{"compound": "KNbO3", "space_group": "Amm2", "system": "-1.5% biaxial strain in the (100) plane", "method": "DFT-PBEsol", "a-axis length [Å]": 3.991, "cell length b [Å]": 5.594, "c-axis lattice parameter [Å]": 5.611, "theoretical density [g/cm3]": 4.773, "mean distance to the closest neighbouring atom [Å]": 2.090, "minimum first-shell distance around O [Å]": 1.904, "lab value": "KNbO3 (perovskite, Amm2): a = 4.007 Å (on the paper's own axes); unstrained KNbO3 (distorted perovskite, Amm2): density 4.62 g/cm³"}
{"compound": "α-FeSO4", "space_group": "Cmcm", "system": "+2.4% uniaxial strain along [100]", "method": "DFT-PBE", "a-axis length [Å]": 5.437, "cell length b [Å]": 8.090, "theoretical density [g/cm3]": 3.484, "mean distance to the closest neighbouring atom [Å]": 1.582, "minimum first-shell distance around O [Å]": 1.485, "distance from O to its farthest first-shell neighbor [Å]": 1.513, "lab value": "unstrained FeSO4 (α, CrVO4 type, Cmcm): density 3.65 g/cm³ (powder, X-ray density)"}
{"compound": "MoZrC₂", "space_group": "P4/mmm", "system": "-1.5% biaxial strain in the (001) plane", "method": "DFT-r2SCAN", "a-axis length [Å]": 3.163, "c-axis lattice parameter [Å]": 4.521, "theoretical density [g/cm3]": 7.752, "mean distance to the closest neighbouring atom [Å]": 2.237, "minimum first-shell distance around C [Å]": 2.237, "distance from C to its farthest first-shell neighbor [Å]": 2.261}
{"compound": "Ru4RhCoAl6", "space_group": "P4mm", "system": "+0.75% biaxial strain in the (001) plane", "method": "DFT-PBEsol", "a-axis length [Å]": 4.216, "c-axis lattice parameter [Å]": 8.821, "theoretical density [g/cm3]": 7.710, "mean distance to the closest neighbouring atom [Å]": 2.562, "minimum first-shell distance around Rh [Å]": 2.581, "distance from Rh to its farthest first-shell neighbor [Å]": 2.587}
{"compound": "Sn₄NiTb", "space_group": "Cmmm", "method": "DFT-PBE", "a-axis length [Å]": 4.413, "cell length b [Å]": 28.73, "c-axis lattice parameter [Å]": 4.486}
{"compound": "VAg₃Mg₂O₆", "space_group": "Fddd", "method": "PBE+U", "a-axis length [Å]": 6.608, "cell length b [Å]": 9.341, "c-axis lattice parameter [Å]": 18.15}
{"compound": "TiGeO₄", "space_group": "P4̄2₁m", "system": "-2.25% biaxial strain in the (001) plane", "method": "DFT-r2SCAN", "a-axis length [Å]": 4.395, "c-axis lattice parameter [Å]": 5.984, "theoretical density [g/cm3]": 5.302, "mean distance to the closest neighbouring atom [Å]": 1.886, "minimum first-shell distance around Ti [Å]": 1.916, "distance from Ti to its farthest first-shell neighbor [Å]": 1.964}
{"compound": "NiCo₂RuSi₈", "space_group": "P2/m", "system": "-0.5% biaxial strain in the (001) plane", "method": "DFT-PBEsol", "a-axis length [Å]": 6.614, "cell length b [Å]": 3.782, "c-axis lattice parameter [Å]": 6.675, "theoretical density [g/cm3]": 5.310, "mean distance to the closest neighbouring atom [Å]": 2.303, "minimum first-shell distance around Co [Å]": 2.265}
{"compound": "MoSi₂C₃", "space_group": "P3m1", "method": "DFT-PBE", "a-axis length [Å]": 3.113, "c-axis lattice parameter [Å]": 16.10, "theoretical density [g/cm3]": 4.626, "mean distance to the closest neighbouring atom [Å]": 1.916}
{"compound": "Sc₃BN₄", "space_group": "Pm", "system": "at 6 GPa", "method": "DFT-PBEsol", "a-axis length [Å]": 4.519, "cell length b [Å]": 3.501, "c-axis lattice parameter [Å]": 11.53, "theoretical density [g/cm3]": 3.674, "mean distance to the closest neighbouring atom [Å]": 1.826, "minimum first-shell distance around B [Å]": 1.428}
{"compound": "Ge3C", "space_group": "P3m1", "method": "DFT-PBEsol", "a-axis length [Å]": 3.611, "c-axis lattice parameter [Å]": 12.11, "theoretical density [g/cm3]": 5.586, "mean distance to the closest neighbouring atom [Å]": 2.145, "minimum first-shell distance around C [Å]": 1.992, "distance from C to its farthest first-shell neighbor [Å]": 2.162}
{"compound": "SnZnO₃", "space_group": "C2/m", "system": "+1.5% uniaxial strain along [001]", "method": "DFT-PBE", "a-axis length [Å]": 12.97, "cell length b [Å]": 3.274, "c-axis lattice parameter [Å]": 6.267, "theoretical density [g/cm3]": 5.990, "mean distance to the closest neighbouring atom [Å]": 1.991, "minimum first-shell distance around O [Å]": 1.939}
{"compound": "NiHfSi₂", "space_group": "Pmm2", "method": "DFT-PBEsol", "a-axis length [Å]": 3.724, "cell length b [Å]": 12.76, "c-axis lattice parameter [Å]": 4.875, "theoretical density [g/cm3]": 8.412, "mean distance to the closest neighbouring atom [Å]": 2.432, "minimum first-shell distance around Si [Å]": 2.327}
{"compound": "GeSiN₂O", "space_group": "Cc", "system": "-1.5% biaxial strain in the (010) plane", "method": "DFT-PBEsol", "a-axis length [Å]": 9.011, "cell length b [Å]": 5.685, "c-axis lattice parameter [Å]": 4.916, "theoretical density [g/cm3]": 3.817, "mean distance to the closest neighbouring atom [Å]": 1.693, "minimum first-shell distance around Si [Å]": 1.628}
{"compound": "Ti3VSi4", "space_group": "Pmmm", "system": "-3% biaxial strain in the (010) plane", "method": "DFT-PBE", "a-axis length [Å]": 3.428, "cell length b [Å]": 4.389, "c-axis lattice parameter [Å]": 7.332, "theoretical density [g/cm3]": 4.619, "mean distance to the closest neighbouring atom [Å]": 2.498, "minimum first-shell distance around V [Å]": 2.478}
{"compound": "AlHf₂N₃", "space_group": "Immm", "system": "at 12 GPa", "method": "DFT-r2SCAN", "a-axis length [Å]": 3.000, "cell length b [Å]": 4.374, "c-axis lattice parameter [Å]": 9.289, "theoretical density [g/cm3]": 11.61, "mean distance to the closest neighbouring atom [Å]": 2.091, "average nearest-neighbor distance at the 6-coordinate Al site [Å]": 2.079}
{"compound": "W₃NbSSe₇", "space_group": "P3m1", "system": "+2% uniaxial strain along [1-100]", "method": "PBE+D3(BJ)", "a-axis length [Å]": 3.343, "c-axis lattice parameter [Å]": 25.19, "theoretical density [g/cm3]": 8.477, "mean distance to the closest neighbouring atom [Å]": 2.529, "minimum first-shell distance around W [Å]": 2.430, "distance from W to its farthest first-shell neighbor [Å]": 2.564}
{"compound": "AlInCu₂O₄", "space_group": "C2/m", "method": "DFT (LDA)", "a-axis length [Å]": 11.41, "cell length b [Å]": 3.023, "c-axis lattice parameter [Å]": 5.378, "theoretical density [g/cm3]": 6.022, "mean distance to the closest neighbouring atom [Å]": 1.867, "β angle of the conventional unit cell [degrees]": 98.24}
{"compound": "CuAu-ordered AlGaN₂", "method": "DFT-PBE", "a-axis length [Å]": 3.170, "c-axis lattice parameter [Å]": 4.466, "theoretical density [g/cm3]": 4.615, "mean distance to the closest neighbouring atom [Å]": 1.924}
{"compound": "delafossite InCuO₂", "space_group": "R3̄m", "system": "+2% biaxial strain in the (0001) plane", "method": "DFT-PBE", "a-axis length [Å]": 3.415, "c-axis lattice parameter [Å]": 17.27, "theoretical density [g/cm3]": 6.011, "mean distance to the closest neighbouring atom [Å]": 1.940, "minimum first-shell distance around In [Å]": 2.225, "distance from In to its farthest first-shell neighbor [Å]": 2.225, "lab value": "unstrained InCuO2 (3-layer polytype, R-3m): a = 3.29, c = 17.39 Å (powder)"}
{"compound": "ZnPtZr₄", "space_group": "C2/m", "method": "DFT (LDA)", "a-axis length [Å]": 11.14, "cell length b [Å]": 3.295, "c-axis lattice parameter [Å]": 6.477, "theoretical density [g/cm3]": 9.110, "mean distance to the closest neighbouring atom [Å]": 2.838, "β angle of the conventional unit cell [degrees]": 106.5}
{"compound": "VFeCa₂O₆", "space_group": "C2/m", "method": "PBE+U", "a-axis length [Å]": 9.343, "cell length b [Å]": 5.429, "c-axis lattice parameter [Å]": 5.446, "β angle of the conventional unit cell [degrees]": 125.3}
{"compound": "Na₂PF", "space_group": "P3", "method": "DFT-PBEsol", "a-axis length [Å]": 6.547, "c-axis lattice parameter [Å]": 6.022, "theoretical density [g/cm3]": 2.138, "mean distance to the closest neighbouring atom [Å]": 2.184, "minimum first-shell distance around P [Å]": 1.900, "distance from P to its farthest first-shell neighbor [Å]": 2.078}
{"compound": "NiPtFeMn", "space_group": "Pmmm", "system": "-2.4% biaxial strain in the (001) plane", "method": "DFT (LDA)", "a-axis length [Å]": 3.499, "cell length b [Å]": 3.508, "c-axis lattice parameter [Å]": 3.738, "theoretical density [g/cm3]": 13.19, "mean distance to the closest neighbouring atom [Å]": 2.477, "minimum first-shell distance around Pt [Å]": 2.477}
{"compound": "Ni₁₆Cr₆Ge₇", "space_group": "I4̄2m", "method": "DFT-PBE", "a-axis length [Å]": 7.999, "c-axis lattice parameter [Å]": 11.34}
{"compound": "zinc-blende CdTe", "space_group": "F-43m", "method": "DFT-r2SCAN", "a-axis length [Å]": 6.558, "theoretical density [g/cm3]": 5.652, "mean distance to the closest neighbouring atom [Å]": 2.840, "minimum first-shell distance around Te [Å]": 2.840, "distance from Te to its farthest first-shell neighbor [Å]": 2.840, "lab value": "a = 6.481 Å (zincblende, 300 K), density 5.86 g/cm³ (300 K)"}
{"compound": "PtTaS₄", "space_group": "P2/m", "method": "r2SCAN+D3(BJ)", "a-axis length [Å]": 5.660, "cell length b [Å]": 3.510, "c-axis lattice parameter [Å]": 6.001, "theoretical density [g/cm3]": 7.025, "mean distance to the closest neighbouring atom [Å]": 2.422, "β angle of the conventional unit cell [degrees]": 90.27}
{"compound": "orthorhombic SnTi₃", "system": "+2% biaxial strain in the (010) plane", "method": "DFT-PBE", "a-axis length [Å]": 5.888, "cell length b [Å]": 10.19, "c-axis lattice parameter [Å]": 4.841, "theoretical density [g/cm3]": 6.000, "mean distance to the closest neighbouring atom [Å]": 2.909, "minimum first-shell distance around Ti [Å]": 2.898, "lab value": "SnTi3 (Cmcm): a = 5.87, b = 10.37, c = 4.76 Å (93 K, powder X-ray diffraction, on the paper's own axes); unstrained SnTi3 (P63/mmc): density 6 g/cm³"}
{"compound": "Y3Fe2Si3", "space_group": "Cmcm", "method": "DFT-PBE", "a-axis length [Å]": 4.079, "cell length b [Å]": 10.55, "c-axis lattice parameter [Å]": 13.61}
{"compound": "GaInN₂", "space_group": "P6₃mc", "system": "at 2 GPa", "method": "DFT-PBEsol", "a-axis length [Å]": 3.278, "c-axis lattice parameter [Å]": 10.65, "theoretical density [g/cm3]": 7.125, "mean distance to the closest neighbouring atom [Å]": 1.973, "minimum first-shell distance around Ga [Å]": 1.881, "distance from Ga to its farthest first-shell neighbor [Å]": 2.036}
{"compound": "CuNa₃O₂", "space_group": "Ibam", "system": "-2.4% biaxial strain in the (001) plane", "method": "DFT-PBEsol", "a-axis length [Å]": 5.155, "cell length b [Å]": 10.20, "c-axis lattice parameter [Å]": 6.013, "theoretical density [g/cm3]": 3.456, "mean distance to the closest neighbouring atom [Å]": 2.083, "minimum first-shell distance around Cu [Å]": 1.854}
{"compound": "4H(b)-TaSe₂", "system": "-1.2% biaxial strain in the (0001) plane", "method": "PBE+D3(BJ)", "a-axis length [Å]": 3.386, "c-axis lattice parameter [Å]": 24.67, "theoretical density [g/cm3]": 9.189, "mean distance to the closest neighbouring atom [Å]": 2.587, "minimum first-shell distance around Ta [Å]": 2.585, "distance from Ta to its farthest first-shell neighbor [Å]": 2.588, "lab value": "unstrained TaSe2 (4Hb, P63/mmc): a = 3.46, c = 25.188 Å; unstrained TaSe2 (α): density 8.6 g/cm³"}